First-principles data

- Na12P4SbSe15 (R3m): DFT (r2SCAN) calculated largest gap near E_F 0.744 eV, calculated energy gap between occupied and unoccupied states 0.000 eV
- CdZnTe2 (R3m), Ga substituting for Zn, under -3% of biaxial strain in the (0001) plane ({111} on the underlying cubic axes), 1 in 7: DFT (PBEsol) calculated largest gap near E_F 0.337 eV, calculated energy gap between occupied and unoccupied states 0.000 eV
- zinc-blende BeS (F-43m), Bi substituting for Be, 3.7% Bi: DD-r2SCANH calculated largest gap near E_F 2.307 eV, calculated energy gap between occupied and unoccupied states 0.000 eV [experiment: undoped BeS (F-43m): band gap 5.5 eV]
- W3MoS3Se5 (Pm), neutral sulfur interstitial, supercell of 24 atoms: PBE0 calculated largest gap near E_F 1.678 eV, calculated energy gap between occupied and unoccupied states 1.678 eV
- Al4GeSiO10 (Amm2), neutral hydrogen interstitial, supercell of 48 atoms: DFT (r2SCAN) calculated largest gap near E_F 4.409 eV, calculated energy gap between occupied and unoccupied states 0.000 eV
- LaCrF6 (Fm-3m), sulfur-on-fluorine substitution, site fraction 1/24: hybrid DFT (HSE06) calculated largest gap near E_F 2.484 eV, calculated energy gap between occupied and unoccupied states 2.007 eV, total spin moment per cell 11 μ_B, maximum local spin moment 2.853 μ_B
- wolframite-type scandium orthotantalate: DFT (r2SCAN) calculated largest gap near E_F 4.665 eV, calculated energy gap between occupied and unoccupied states 4.665 eV
- Ba2LaRuO6 (P-1): hybrid DFT (HSE06) (remark: not the ground state) calculated largest gap near E_F 2.232 eV, calculated energy gap between occupied and unoccupied states 2.232 eV, maximum local spin moment 1.902 μ_B [experiment: ordered moment 1.96 μB (powder, for Ru, neutron diffraction)]
- CaFeOSe (Pnma), neutral calcium vacancy, supercell of 32 atoms: hybrid DFT (HSE06) calculated largest gap near E_F 0.741 eV, calculated energy gap between occupied and unoccupied states 0.741 eV, total spin moment per cell 0.000 μ_B, maximum local spin moment 3.752 μ_B [experiment: undoped CaFeOSe (orthorhombic layered, corner-shared FeSe2O2 tetrahedra, Pnma): band gap 1.83 eV (single crystal, 300 K, single-crystal optical absorption)]
- Ag2HgSe2 (C2/m), neutral mercury interstitial, supercell of 35 atoms: RS-DDH calculated largest gap near E_F 0.947 eV, calculated energy gap between occupied and unoccupied states 0.947 eV
- AgNCO (P21/m): HSE06+D3(BJ) calculated largest gap near E_F 4.474 eV, calculated energy gap between occupied and unoccupied states 4.474 eV
- stibnite Sb2S3 (Pnma): SCAN+rVV10 calculated largest gap near E_F 1.410 eV, calculated energy gap between occupied and unoccupied states 1.410 eV [experiment: band gap 1.7 eV (0 K)]
- InAl3PAs3 (Pmm2), Pb substituting for In, 1 in 4: hybrid DFT (HSE06) calculated largest gap near E_F 0.955 eV, calculated energy gap between occupied and unoccupied states 0.000 eV
- ordered Ga0.6Al0.4As (Cm), indium-on-gallium substitution (site 2 of 2), site fraction 1/9: evGW0@PBEsol calculated largest gap near E_F 1.635 eV, calculated energy gap between occupied and unoccupied states 1.635 eV [experiment: Ga0.6Al0.4As (alloy, F-43m): band gap 1.92 eV (film, 296 K, band-edge photoluminescence peak energy, composition by AES)]
- In2GaAl3P6 (C2), magnesium-on-indium substitution (site 1 of 2), site fraction 1/6: hybrid DFT (HSE06) calculated largest gap near E_F 2.129 eV, calculated energy gap between occupied and unoccupied states 0.000 eV
- Cs2LiMnO4 (Cmc21), Re substituting for Mn, 1 in 4: hybrid DFT (HSE06) calculated largest gap near E_F 2.291 eV, calculated energy gap between occupied and unoccupied states 2.291 eV, total spin moment per cell 6 μ_B, maximum local spin moment 1.640 μ_B
- Ga2Se2Te (I41md), zinc-on-gallium substitution, site fraction 1/16: hybrid DFT (HSE06) calculated largest gap near E_F 2.177 eV, calculated energy gap between occupied and unoccupied states 0.337 eV, maximum local spin moment 0.441 μ_B
- BaCaSn2O6 (Pmn21): GW (G₀W₀@HSE06) calculated largest gap near E_F 3.980 eV, calculated energy gap between occupied and unoccupied states 3.980 eV
- ScSbSe3, Pb substituting for Sb in a sheet, 1 in 4: SOGGA calculated largest gap near E_F 0.603 eV, calculated energy gap between occupied and unoccupied states 0.000 eV
- double perovskite Cs2NaSbCl6 (Fm-3m), neutral Li interstitial, 30-atom cell: hybrid DFT (HSE06) calculated largest gap near E_F 1.949 eV, calculated energy gap between occupied and unoccupied states 1.949 eV, total spin moment per cell 1 μ_B, maximum local spin moment 0.358 μ_B
- BaPd2S4 (P21/m), tellurium-on-sulfur substitution (next to 1 S), site fraction 1/32: GW (G₀W₀@r2SCAN) (remark: doubtful: the step to a band edge, which was taken from another method's bands, may not hold here) calculated largest gap near E_F 1.760 eV, calculated energy gap between occupied and unoccupied states 1.760 eV
- Cr3GaTiSe8 (R3m), neutral gallium interstitial, supercell of 26 atoms: B3LYP (remark: doubtful) calculated largest gap near E_F 0.298 eV, calculated energy gap between occupied and unoccupied states 0.298 eV
- InGaAl2Sb4 (I-4): DFT (r2SCAN) calculated largest gap near E_F 0.974 eV, calculated energy gap between occupied and unoccupied states 0.974 eV
- Mg8Si8SeO23 (Pm): hybrid DFT (HSE06) (remark: doubtful: the cells may differ in a second way, such as a distortion that only some of them made, so their differences needn't come from the stated change) calculated largest gap near E_F 5.463 eV
- reidite (ZrSiO4) (I41/a), Ir substituting for Zr, 1 in 8: HSE12s (remark: doubtful) calculated largest gap near E_F 2.438 eV [experiment: undoped ZrSiO4 (I41/amd): band gap 7.1 eV (estimate from synchrotron-excited luminescence spectra)]
- AgC4NH3I (P-1): HSE06+D3(BJ) calculated largest gap near E_F 2.607 eV, calculated energy gap between occupied and unoccupied states 2.607 eV [experiment: optical gap 2.92 eV (powder, diffuse reflectance)]
- SnTeS4, sheet: HISS calculated largest gap near E_F 1.614 eV, calculated energy gap between occupied and unoccupied states 1.614 eV
- LiNbO3-type magnesium metatitanate, cadmium-on-titanium substitution, site fraction 1/8: optPBE-vdW calculated largest gap near E_F 2.785 eV, calculated energy gap between occupied and unoccupied states 0.344 eV [experiment: undoped MgTiO3 (geikielite, R-3): band gap 3.7 eV]
- C2A (Ima2), silver-on-aluminum substitution (6-fold site), 12.5% Ag-doped: hybrid DFT (HSE06) calculated largest gap near E_F 2.750 eV, calculated energy gap between occupied and unoccupied states 2.612 eV
- HfSn2S2Se4, sheet: hybrid DFT (HSE06) calculated largest gap near E_F 1.131 eV, calculated energy gap between occupied and unoccupied states 1.131 eV
- K2MgCl2I2 (I4/mmm), sulfur-on-chlorine substitution, site fraction 1/10: DFT-LDA calculated largest gap near E_F 2.661 eV, calculated energy gap between occupied and unoccupied states 0.389 eV
- BaVO3Cl (Pnma), fluorine-on-oxygen substitution (2-fold site), site fraction 1/24: hybrid DFT (HSE06) calculated largest gap near E_F 2.738 eV, calculated energy gap between occupied and unoccupied states 2.738 eV, total spin moment per cell 1 μ_B, maximum local spin moment 0.808 μ_B